Formula & Symmetry & System & Functional & Remark & Highest-frequency Γ mode without LO–TO splitting [cm-1] & experimental value \\
\hline
Mg2HgSeTe2 & P3m1 & on the lattice of Cd2HgSeTe2 & SevenNet-0 (machine-learned potential) & without LO-TO splitting & 235 & - \\
ordered In$_{0.5}$Ga$_{0.5}$N & #156 & under uniaxial strain of -0.75% in the [1$\bar{1}$00] direction & PET-MAD-S 1.6 (machine-learned potential) & without LO-TO splitting & 663 & - \\
zinc silicon nitride (ZnSiN$_2$) & #156 & - & PET-OMat-S (machine-learned potential) & without LO-TO splitting & 976 & - \\
TiWAl$_6$ & #123 & (001) in-plane biaxial strain of -0.8% & PBE & without LO-TO splitting & 375 & - \\
ordered ZnS$_{0.5}$Se$_{0.5}$ & #156 & (0001) in-plane biaxial strain of -1% & PBE & without LO-TO splitting & 290 & - \\
Nb$_2$S$_5$ & #12 & - & SevenNet-l3i5 (machine-learned potential) & without LO-TO splitting & 426 & - \\
ordered Si$_{0.5}$Ge$_{0.5}$ & #156 & under uniaxial strain of +1% in the [0001] direction & PET-OMAD-S (machine-learned potential) & without LO-TO splitting & 471 & Si0.5Ge0.5 (diamond-type random alloy, Fd-3m): highest zone-centre phonon = 490 cm⁻¹ (film, 300 K, Raman scattering) \\
B1 niobium(IV) carbide & - & - & SCAN & without LO-TO splitting & 521 & zone-centre TO phonon = 17 THz (zone-centre optical mode, TO and LO not distinguished) \\
ordered CdSe$_{0.8}$Te$_{0.2}$ & #119 & - & PET-OMAD-S (machine-learned potential) & without LO-TO splitting & 190 & - \\
rhombohedral LN & #161 & under uniaxial strain of -1.5% in the [11$\bar{2}$0] direction & PBE & without LO-TO splitting & 860 & unstrained LiNbO3 (R-3): highest zone-centre phonon = 738 cm⁻¹ (powder, Raman scattering) \\
SnZnTe2 & I4/mcm & - & PET-OMAD-S (machine-learned potential) & without LO-TO splitting & 128 & - \\
InS & C2/m & +0.5% biaxial strain in the (001) plane & revPBE+D3(BJ) & without LO-TO splitting & 296 & unstrained InS (Pnnm): highest zone-centre phonon = 317.6 cm⁻¹ (single crystal, 300 K, Raman scattering) \\